S₂Se₂SnW (No. 164) by r2SCAN+rVV10 => volume per atom 21.9 Å³ per atom
Cd₅HgSe₄Te₂ (No. 156) by r2SCAN-L => volume per atom 31.5 Å³ per atom
FNa₃Se (No. 221) by r2SCAN+D3(BJ) => volume per atom 17.6 Å³ per atom
As₂V (No. 12) by PET-OMAD-S (machine-learned potential) => volume per atom 15.6 Å³ per atom
YNi2Ge2 (I4/mmm) by PBEsol => volume per atom 15.6 Å³ per atom
C₂GaInTa₄ (No. 187) by SOGGA => volume per atom 14.5 Å³ per atom
CaRhSi₃ (No. 107) by PBEsol => volume per atom 16.9 Å³ per atom
Ca₄PoTe₃ (No. 221) by LDA => volume per atom 30.8 Å³ per atom
CInNiRh₂ (No. 123) by SCAN+rVV10 => volume per atom 12.7 Å³ per atom
SnSb2S2Te2 (R3m), +1.6% uniaxial strain along [1-100] by rVV10 => volume per atom 29.7 Å³ per atom
AuLi₃Se₂ (No. 167) by MACE-MPA-0 (machine-learned potential) => volume per atom 20.4 Å³ per atom
Hf₃Si₂ (No. 127), -3% biaxial strain in the (110) plane by PBEsol => volume per atom 16.9 Å³ per atom
Br₆Na₂PbSr (No. 146) by HSE06 => volume per atom 34.3 Å³ per atom
La₂LiS₈Y₃ (No. 1) by r2SCAN+SOC => volume per atom 21.9 Å³ per atom
half-Heusler CoSnTa by HSE06 => volume per atom 17.0 Å³ per atom
Sr2Ca4P3At3 (C2/m) by PET-MAD-S 1.6+D3(BJ) (machine-learned potential) => volume per atom 32.3 Å³ per atom
Al₂As₃BiIn₂ (No. 38) by LDA => volume per atom 26.8 Å³ per atom
CoMnNi₄ (No. 25), at 20 GPa by LDA (remark: doubtful) => volume per atom 9.4 Å³ per atom
Al₂PdRu₂ (No. 42) by r2SCAN+rVV10 => volume per atom 13.6 Å³ per atom
MgRh2In (Fm-3m) by PBEsol+D3(BJ)-ATM => volume per atom 15.0 Å³ per atom
OPSc₂ (No. 166) by MACE-MPA-0 (machine-learned potential) => volume per atom 14.8 Å³ per atom
CdS₃Te₂Zn₄ (No. 160), at 2 GPa by HSE12s => volume per atom 23.8 Å³ per atom
CdO₄Se (No. 31) by r2SCAN => volume per atom 13.5 Å³ per atom
SrAgBi (I41md), at 4 GPa by MACE-MPA-0 (machine-learned potential) => volume per atom 29.2 Å³ per atom; vs experimental value: SrAgBi (P63/mmc) at ambient pressure: volume = 29.10 Å³/atom (diffraction)
ordered MgS₀.₅Se₀.₅ (No. 156) by LDA => volume per atom 23.5 Å³ per atom
SnGe4Se4Te (R3m), +0.75% biaxial strain in the (0001) plane by LDA => volume per atom 23.4 Å³ per atom
Sc2VMoGa2 (P-4m2) by PET-OMat-S (machine-learned potential) => volume per atom 17.8 Å³ per atom
AsBa₂Ga₂P₃Sr (No. 8) by r2SCAN => volume per atom 26.8 Å³ per atom
BeMg₃S₃Te (No. 160) by r2SCAN+D4 => volume per atom 22.4 Å³ per atom
AlCuSe₂ (No. 84) by r2SCAN => volume per atom 26.4 Å³ per atom; vs experimental value: AlCuSe2 (I-42d): volume = 21.54 Å³/atom (diffraction)
CuMg₂Sc (No. 99) by PBEsol => volume per atom 19.3 Å³ per atom
CsNaS₄Ta₂ (No. 164) by PBEsol => volume per atom 19.4 Å³ per atom